rock-salt cadmium oxide | r2SCAN+D4 | atomic volume 13.1 Å^3/atom; vs measured: volume = 12.95 Å³/atom (diffraction)
monoclinic NiAuIn2 (P2/m, #10), -1.5% biaxial strain in the (100) plane | DFT (PBEsol) | atomic volume 19.1 Å^3/atom
orthorhombic Nb3VO8 (Cmmm, #65) | DFT (PBE) | atomic volume 11.6 Å^3/atom
trigonal Pt4NiAl5 (P3m1, #156) | DFT (PBE) | atomic volume 17.0 Å^3/atom
rhombohedral Sn4GeSi3 (R3m, #160), -0.5% biaxial strain in the (0001) plane | GFN1-xTB (tight binding) | atomic volume 27.6 Å^3/atom
cubic zinc sulfide, -1% biaxial strain in the (001) plane | DFT (PBE) | atomic volume 20.5 Å^3/atom; vs measured: unstrained ZnS (F-43m): volume = 20.51 Å³/atom (diffraction)
monoclinic Ag3Cu3Sn2 (Pm, #6) | MACE-MPA-0 (machine-learned potential) | atomic volume 16.9 Å^3/atom
zinc-blende hafnium carbide, at 12 GPa | DFT (PBEsol) | atomic volume 14.6 Å^3/atom
orthorhombic In2GaSb2As (Imm2, #44) | r2SCAN meta-GGA | atomic volume 30.7 Å^3/atom
MgHg4S5 (I-4), -3% uniaxial strain along [110] | DFT (PBEsol) | atomic volume 24.7 Å^3/atom
orthorhombic Ti2NbN3 (Immm, #71), +2.25% biaxial strain in the (001) plane | r2SCAN meta-GGA | atomic volume 10.2 Å^3/atom
monoclinic PdNi3Ge4 (Pm, #6), -1.6% uniaxial strain along [100] | revPBE | atomic volume 14.8 Å^3/atom
orthorhombic MgCd2HgSe4 (Pmm2, #25), -1.5% uniaxial strain along [010] | MACE-MPA-0 (machine-learned potential) | atomic volume 29.5 Å^3/atom
CuInW2O8 (C2/c), +1% biaxial strain in the (001) plane | DFT (PBEsol) | atomic volume 11.7 Å^3/atom; vs measured: unstrained CuInW2O8 (C2/c): volume = 11.68 Å³/atom (diffraction)
HfNbN2 (Cm), +1% biaxial strain in the (001) plane | PET-MAD-S 1.6 (machine-learned potential) | atomic volume 11.4 Å^3/atom
monoclinic WMo4S10 (Cm, #8) | PBE+D3(BJ) | atomic volume 17.2 Å^3/atom